Task: estimate the DFT-LDA result for Cd5STe4 [I-4].
Answer: volume 31.5 Å³/atom

Task: estimate the r²SCAN result for Au9 Ni2 Pt1 [C2/m] (remark: doubtful).
Answer: volume 16.4 Å³/atom

Q: What does r²SCAN give for As1 Mg2 P1 Sr1 [P3m1] ((3+3) SL)?
A: The volume is 24.1 Å³/atom.

Q: What does GGA-PBEsol give for Mg4Hg2TeS5 [P1]?
A: The volume is 24.9 Å³/atom.

Q: What does GGA-PBEsol give for T′-La2CuO4 [I4/mmm] (+2% biaxial strain in the (001) plane)?
A: The volume is 14.4 Å³/atom.
Experimentally, unstrained La2CuO4 (Cmce) has a volume of 13.58 Å³/atom (diffraction).

Q: What does r²SCAN give for Nb2 Ni1 [I4/mcm]?
A: The volume is 15.6 Å³/atom.

Q: What does PET-OMat-S (machine-learned potential) give for lutetium monoxide [P6<sub>3</sub>/mmc]?
A: The volume is 13.2 Å³/atom.

Q: What does DFT-LDA give for Cu1 O1 Se1 Y1 [P4/nmm] (at 7.5 GPa)?
A: The volume is 14.4 Å³/atom.

Q: What does r²SCAN give for Ga3 P4 Sb1 [P3m1]?
A: The volume is 22.7 Å³/atom.

Q: What does r²SCAN give for Ba2 Ca1 S3 [P-3m1]?
A: The volume is 29.6 Å³/atom.

Task: estimate the r²SCAN result for Ca4 O13 Sc6 [I-43m].
Answer: volume 17.9 Å³/atom

Q: What does GFN1-xTB (tight binding) give for Ga2AlBP4 [P3m1]?
A: The volume is 19.6 Å³/atom.

Q: What does AM05 give for potassium hexafluororuthenate(V) [R-3] (remark: doubtful: it relaxed to a cell whose proportions differ from the given one's by over 8%)?
A: The volume is 17.7 Å³/atom.

Q: What does GGA-PBEsol give for CsKPdCl4 [Pmmm] (-1.5% biaxial strain in the (001) plane)?
A: The volume is 31.6 Å³/atom.

Q: What does HSE give for Zr5In [P-62m]?
A: The volume is 23.0 Å³/atom.

Q: What does PET-OMat-S (machine-learned potential) give for Ti1 W1 [P4/nmm]?
A: The volume is 16.5 Å³/atom.